DFT results

Ga2Pt3Sr (space group P6/mmm, no. 191)
functional: DFT-HSE06
C33: 278.4 GPa
C44: 59.32 GPa
Poisson's ratio (Voigt–Reuss–Hill average): 0.290
longitudinal wave velocity of the polycrystalline aggregate: 4.311 km/s
transverse acoustic velocity vT in polycrystalline form: 2.344 km/s
ΘD (elastic): 294.9 K

magnesium oxide, uniaxial strain ε = +0.8% along [110]
functional: DFT-r2SCAN
lowest Γ-point phonon frequency excluding acoustic modes (imaginary reported as negative): 386.6 cm-1

GaAlFe6Si4 (space group I4/mmm, no. 139)
functional: HSEsol
calculated band gap: 0.00 eV

Ti4TaCN4 (space group P3m1, no. 156)
functional: DFT-PBEsol
remark: doubtful: the run may have ended in a false, metastable or unconverged electronic or spin state
near-Fermi-level density of states (DOS, window half-width ≈ 0.2 eV): 0.751 states/eV per atom
spin polarisation in the vicinity of the Fermi level: 5.99 %
largest single-site spin moment (m_max): 0.204 μ_B

silicon phosphide (space group R3m, no. 160), at 1 gigapascals
functional: HSE12s
calculated band gap: 0.53 eV
expt.: SiP (Cmc21) at ambient pressure: band gap 1.71 eV

CdMgK2As2 (space group P-4m2, no. 115)
functional: PBEsol+D3(BJ)
E_form: -0.64 eV per atom

Ir8MnTi (space group P4/m, no. 83)
functional: PET-OMat-S (machine-learned potential)
bulk modulus B0: 263 GPa

MnPdLaGe2 (space group I-4m2, no. 119), at 5 gigapascals
functional: DFT (LDA)
volume: 17.3 Å3/atom

ZnPt2Rh (space group P4/mmm, no. 123)
functional: DFT-r2SCAN
lattice parameter a: 3.831 Å
lattice parameter c: 3.926 Å
mass per unit volume: 16.10 g/cm3
average distance from each atom to its closest neighbor: 2.709 Å

Sn2ZrSe6 (space group C2/m, no. 12)
functional: vdW-DF2
E_form: -0.59 eV per atom

Sn3Si5 (space group I-42m, no. 121)
functional: DFT-PBEsol
transverse acoustic velocity vT in polycrystalline form: 3.211 km/s
ΘD (elastic): 362.8 K

Ga2Au2ScY (space group P-3m1, no. 164), in the unit cell of YScCu2Ga2
functional: HSE03
near-Fermi-level density of states (DOS, window half-width ≈ 0.2 eV): 0.286 states/eV per atom

ScYRb2S4 (space group P2/m, no. 10)
functional: mBEEF
remark: doubtful
me*: 0.79 m_0

ZnLiCsSe2 (space group I-4m2, no. 119)
functional: DFT-PBEsol
C13: 17.34 GPa
C33: 42.90 GPa
C44: 18.55 GPa
Poisson's ratio (Voigt–Reuss–Hill average): 0.226
longitudinal wave velocity of the polycrystalline aggregate: 3.372 km/s
transverse acoustic velocity vT in polycrystalline form: 2.007 km/s

iridium disulfide (space group P4_2/mnm, no. 136)
functional: rev-vdW-DF2
lowest Γ-point phonon frequency excluding acoustic modes (imaginary reported as negative): -113.4 cm-1

HfIrAg2 (space group P4/mmm)
functional: DFT-r2SCAN
volume: 17.2 Å3/atom

Sc2BAlN4 (space group P3m1, no. 156)
functional: DFT-PBEsol
lowest Γ-point phonon frequency excluding acoustic modes (imaginary reported as negative): -171.0 cm-1
average electronic part of the relative permittivity: 6.341
mean long-wavelength refractive index: 2.518
linear birefringence (e-ray index minus o-ray index): -0.160

γ-titanium aluminide (space group P4/mmm, no. 123), uniaxial strain ε = -3% along [001]
functional: DFT (LDA)
remark: without LO-TO splitting
highest-frequency Γ mode without LO–TO splitting: 329 cm-1

Nb3MoC2N2 (space group P4/mmm, no. 123)
functional: DFT-PBEsol
lowest Γ-point phonon frequency excluding acoustic modes (imaginary reported as negative): -149.5 cm-1

anatase titanium dioxide, [001], [100] shear strain component = +1.5%
functional: DFT-r2SCAN
remark: doubtful: the differences between the cells may be largely numerical noise or rounding
static εr: 46.6
expt.: unstrained TiO2 (anatase, I41/amd): static permittivity 31 (298 K, at 1 MHz)

In4BP4Sb (space group R3m), at 3 GPa
functional: r²SCAN+SOC
volume: 23.7 Å3/atom

Al2SiS (space group I-42d, no. 122), uniaxial strain ε = -1% along [100]
functional: DFT-PBEsol
remark: without LO-TO splitting
highest-frequency Γ mode without LO–TO splitting: 468 cm-1

AlNbO4 (space group F-43m)
functional: DFT-HSE06
mass per unit volume: 2.176 g/cm3
average distance from each atom to its closest neighbor: 1.760 Å
lattice parameter a: 8.249 Å
mean Al-site bond distance (CN = 4): 1.747 Å

AuSr2P (space group Fm-3m, no. 225)
functional: SOGGA
me*: 0.13 m_0

MoCrLa2O8 (space group C2, no. 5), uniaxial strain ε = +2% along [001]
functional: SevenNet-0 (machine-learned potential)
lowest Γ-point phonon frequency excluding acoustic modes (imaginary reported as negative): 19.02 cm-1

ZnNiAgLa (space group R3m, no. 160)
functional: DFT-r2SCAN
volume: 20.3 Å3/atom

PdAuTi6 (space group Pm-3, no. 200)
functional: DFT-HSE06
near-Fermi-level density of states (DOS, window half-width ≈ 0.2 eV): 0.768 states/eV per atom

PbSnIn2 (space group I-4m2, no. 119), uniaxial strain ε = +2% along [010]
functional: SOGGA
near-Fermi-level density of states (DOS, window half-width ≈ 0.2 eV): 0.518 states/eV per atom
uniaxial tensile stress (negative in compression): 0.495 GPa

GeSbTe3 (space group R3m, no. 160)
functional: SCAN+rVV10
E_form: -0.04 eV per atom

InRbBr6 (space group P1, no. 1)
functional: DFT-HSE06
remark: doubtful
hole effective mass mh* harmonically averaged over directions: 4.128 m_0

Al2NP (space group Pmn2_1, no. 31)
functional: r²SCAN+D4
remark: doubtful
me*: 0.36 m_0

CuPdScGe2 (space group I-4m2, no. 119), biaxial ε∥ = -1.2%, (001) plane
functional: optB86b-vdW
calculated band gap: 0.00 eV